Simulation summary

[hybrid DFT (HSE06)] CaZrCo₂ [P4/mmm, No. 123], in the CaZrIr₂ lattice: magnetization M = 0.46 μB per atom
[DFT-PBEsol] LiSmS₂ [R3̄m, No. 166] (remark: without LO-TO splitting): highest-frequency Γ mode without LO–TO splitting = 264 cm^-1
[DFT-PBEsol] Zr2ReRh [P4/mmm]: lowest q = 0 optical phonon frequency ν_opt (minus sign if imaginary) = 120.2 cm^-1
[DFT-PBEsol] BePb₄S₅ [Immm, No. 71]: mean atomic volume = 22.9 Å³/atom
[MACE-MPA-0 (machine-learned potential)] ZnGa2S4 [P-42m] (remark: without LO-TO splitting): highest-frequency Γ mode without LO–TO splitting = 324 cm^-1
[MACE-MPA-0+D3(BJ) (machine-learned potential)] SrH₂PbO₂BrCl [Cm, No. 8]: K_0 = 32 GPa
[r2SCAN+SOC] LaNbS₄ [P2/c, No. 13]: enthalpy of formation = -1.67 eV per atom
[PET-OMat-S (machine-learned potential)] Sc₉NiPd₂ [Immm, No. 71]: enthalpy of formation = -0.37 eV per atom
[HSE06+D3] SeS [P1, No. 1], +3% (010) biaxial strain: lowest q = 0 optical phonon frequency ν_opt (minus sign if imaginary) = 53.00 cm^-1
[DFT (r2SCAN)] ScCoZn [Imma, No. 74]: lowest q = 0 optical phonon frequency ν_opt (minus sign if imaginary) = 76.19 cm^-1
[hybrid DFT (HSE06)] VMo₂ [I4/mmm, No. 139]: mean atomic volume = 14.5 Å³/atom
[DFT-PBEsol] BIBO (BiB₃O₆): K_0 = 45 GPa; vs expt.: bulk modulus 38 GPa (high-pressure powder XRD)
[DFT-PBEsol] SnSe₂O₆ [P2₁/c, No. 14], +1.2% (100) biaxial strain: strain energy = 0.631 meV per atom, mean in-plane stress (negative in compression) = 0.545 GPa
[hybrid DFT (HSE06)] BiNbO₄ [C2/c, No. 15]: lowest q = 0 optical phonon frequency ν_opt (minus sign if imaginary) = 61.84 cm^-1
[PET-MAD-S 1.6 (machine-learned potential)] wolframite InTaO4 [P2/c], +1% uniaxial strain along [010]: mean atomic volume = 12.1 Å³/atom; vs expt.: unstrained InTaO4 (P2/c): volume 11.98 Å³/atom (diffraction)
[HSE12s] MoCo [P4/mmm] (remark: without LO-TO splitting): highest-frequency Γ mode without LO–TO splitting = 266 cm^-1
[DFT-PBEsol] Ba₂CdWO₆ [I4/m, No. 87], P = 6 GPa (remark: without LO-TO splitting): highest-frequency Γ mode without LO–TO splitting = 848 cm^-1; vs expt.: Ba2CdWO6 (Fm-3m) at ambient pressure: highest zone-centre phonon 845 cm⁻¹ (powder, Raman)
[r2SCAN+D3(BJ)] Ca₂In₂S₅ [P3̄m1, No. 164]: harmonic mean of the directional hole effective masses = 0.744 m_0
[DFT-PBEsol] NaCaYF₆ [P3, No. 143]: unit-cell parameter a = 5.957 Å, lattice constant c = 3.527 Å, crystal density = 4.075 g/cm³, average nearest-neighbour interatomic distance = 2.291 Å
[DFT-PBEsol] SiO₂ [C2, No. 5], -0.75% strain applied along the [100] axis: strain energy = 0.173 meV per atom, uniaxial stress (tension positive) = -0.424 GPa
[HISS+SOC] K2GaAlO4 [P2/m]: calculated E_gap = 6.73 eV
[DFT (r2SCAN)] BaWO4 [I41/amd] (remark: doubtful: two programs disagree under PBEsol): directionally averaged linear coefficient of thermal expansion (CTE) at room temperature = 3.738 ppm/K; vs expt.: BaWO4 (tetragonal, I41/a): linear thermal expansion coefficient 23 10⁻⁶/K (along c)
[DFT (r2SCAN)] Ti₂Au₃ [C2/m, No. 12] (remark: without LO-TO splitting): highest-frequency Γ mode without LO–TO splitting = 230 cm^-1
[DFT (r2SCAN)] Ag₃Al [Pm3̄m, No. 221]: DOS near E_F (about ±0.2 eV) = 0.282 states/eV per atom, average Fermi velocity = 12.37 10⁵ m/s, polarization-averaged intraband plasma energy = 8.535 eV, mean ρ_0 × λ over crystal directions = 8.852 10⁻¹⁶ Ω m²
[PET-MAD-S 1.6 (machine-learned potential)] LiZnAs [P4/nmm]: modulus of rigidity (Hill average) = 24.79 GPa, E_VRH = 63.45 GPa, elastic stiffness constant C11 = 120.9 GPa, elastic stiffness constant C12 = 8.07 GPa, elastic stiffness constant C13 = 21.78 GPa, elastic stiffness constant C33 = 88.94 GPa
[GW (G0W0 from HSE06)] Cu₂Sc₂SO₃ [Cm, No. 8]: calculated E_gap = 2.74 eV
[r2SCAN+rVV10] Cs2NaAsBr2Cl4 [I4/mmm]: mean atomic volume = 30.0 Å³/atom
[DFT-PBEsol] HfNiC [P6̄2m, No. 189] (remark: doubtful: the average over energy may be far from the value at the Fermi level itself, and can even change the other way): DOS near E_F (about ±0.2 eV) = 0.325 states/eV per atom
[rSCAN] Ag2CuSbS4 [I-4] (remark: doubtful: it includes the strain energy of another functional's geometry): enthalpy of formation = -0.23 eV per atom
[SG4] quartz-type GeO₂, +3% (0001) biaxial strain (remark: without LO-TO splitting): highest-frequency Γ mode without LO–TO splitting = 914 cm^-1; vs expt.: unstrained GeO2 (P3121): highest zone-centre phonon 960 cm⁻¹ (Raman)
[DFT (r2SCAN)] Zr₃NiAgCuAl₃ [P6̄, No. 174] (remark: doubtful): room-temperature resistivity = 98.3 micro-ohm cm
[r2SCAN+D3(BJ)] CuSe [Pmmn, No. 59], in the CuTe lattice: DOS near E_F (about ±0.2 eV) = 0.655 states/eV per atom